Ta3Ru5B2 [P4/mbm], uniaxially strained by -2.4% along [110]
functional: PET-MAD-S 1.6 (machine-learned potential)
strain energy Es: 9.216 meV atom⁻¹
uniaxial stress σ (positive in tension): -9.174 GPa

CdPbO2, isolated sheet, biaxial in-plane strain ε = +2%
functional: PBE
average electron effective mass: 0.64 m0

β-Li2TiO3 [C2/c]
functional: PBE
V/N: 9.0 A^3/atom
experimental value: volume 8.86 Å³/atom (diffraction)

GaAl7N8 [P3m1], pressurized to 4.5 GPa
functional: PBE
cell parameter a: 3.117 angstrom
unit-cell edge length c: 20.03 angstrom
ρ_calc: 3.652 g cm⁻³
mean NN distance: 1.894 angstrom
distance from gallium to the closest atom in its first coordination shell: 1.922 angstrom
distance from gallium to the furthest atom in its first coordination sphere: 1.974 angstrom

BrF3 [Cmc21]
functional: rev-vdW-DF2
calculated E_gap: 1.99 eV

GaAl3AsSb3 [Cm], (100)-plane biaxial strain: +1%
functional: LDA
V/N: 27.5 A^3/atom

MnB2 [P6/mmm], lattice fixed to that of TiB2
functional: r²SCAN
remark: doubtful
lowest ω_opt(Γ) (< 0 if imaginary): 300.1 cm⁻¹

Al2SeS, sheet, on the lattice of Ga2SeS
functional: WC
IP: 6.03 eV

BaAl4 [I4/mmm], (001)-plane biaxial strain: +1.5%
functional: SevenNet-l3i5 (machine-learned potential)
V/N: 24.2 A^3/atom

MoReS3Se [Pm], (001)-plane biaxial strain: +2%
functional: PBE+D3(BJ)
cell parameter a: 5.596 angstrom
b: 3.198 angstrom
unit-cell edge length c: 12.15 angstrom
ρ_calc: 6.982 g cm⁻³
mean NN distance: 2.411 angstrom
distance from sulfur to the closest atom in its first coordination shell: 2.367 angstrom

K2Au2I3Br3 [Fmm2]
functional: SevenNet-0 (machine-learned potential)
heat of formation: -0.86 eV per atom

GeC [P63/mmc]
functional: MACE-MPA-0 (machine-learned potential)
heat of formation: 1.41 eV per atom

Ni2GeSi [Pmn21]
functional: PET-MAD-S 1.6 (machine-learned potential)
V/N: 12.6 A^3/atom

Ge11C [P3m1]
functional: PBE
remark: without LO-TO splitting
highest optical phonon frequency at Γ: 584 cm⁻¹

WB2 [R-3m]
functional: LDA
DOS near EF (about ±0.2 eV): 0.296 states/eV per atom

CdZnSe2 [R3m]
functional: MACE-MPA-0 (machine-learned potential)
remark: without LO-TO splitting
highest optical phonon frequency at Γ: 194 cm⁻¹

SrTiO3 [Imma], on the lattice of SrSnO3
functional: PBEsol
mean NN distance: 2.187 angstrom
mean distance between the titanium site and the 6 closest atoms: 2.026 angstrom

rock-salt BaTe [Fm-3m], +3.6% [001] uniaxial strain, lateral dimensions fixed
functional: HSE06
calculated minimum vertical band gap: 2.574 eV

Tl2LiInCl6 [P-3m1], +1% uniaxial strain along [0001]
functional: PBEsol
calculated minimum vertical band gap: 3.405 eV

SnSiC2 [P63mc]
functional: PBEsol0
calculated E_gap: 3.14 eV

SiSn [Fm-3m]
functional: PBEsol
Fermi velocity averaged over the Fermi surface: 12.91 10⁵ m/s
relative energy E_rel (reference: P-3m1 structure): 43.37 meV atom⁻¹

NiZnTi2O6 [R3]
functional: WC
largest single-site spin moment (m_max): 1.517 μB

SnSiGe2 [R3m]
functional: PET-OMAD-S (machine-learned potential)
V/N: 24.7 A^3/atom

ZnIn2O4 [Pnma]
functional: PBEsol
hole effective mass (harmonic mean over directions): 1.610 m0

TaV2N3 [P-6m2]
functional: LDA
heat of formation: -1.51 eV per atom

Ag3Cu2NiPb2 [Amm2]
functional: PBE
DOS near EF (about ±0.2 eV): 0.385 states/eV per atom

Ca2ZrTiO4S2 [I4mm]
functional: LDA
static dielectric constant: 17.3

PtAu [Pm-3m]
functional: LDA
heat of formation: 0.12 eV per atom

AlB3N4 [Pmm2], pressurized to 2 GPa
functional: PBE+D3(BJ)
V/N: 9.4 A^3/atom

KBiTi2O6 [Pmm2]
functional: r²SCAN
remark: doubtful
hole effective mass (harmonic mean over directions): 1.413 m0

MgAl2S2Se2 [R-3m], ε_biax = -2.4% in the (0001) plane, all other strains zero
functional: PBE+D3(BJ)
calculated E_gap: 2.25 eV

AlBN2 [P-3m1], pressurized to 0.5 GPa
functional: SevenNet-0+D3(BJ) (machine-learned potential)
V/N: 11.2 A^3/atom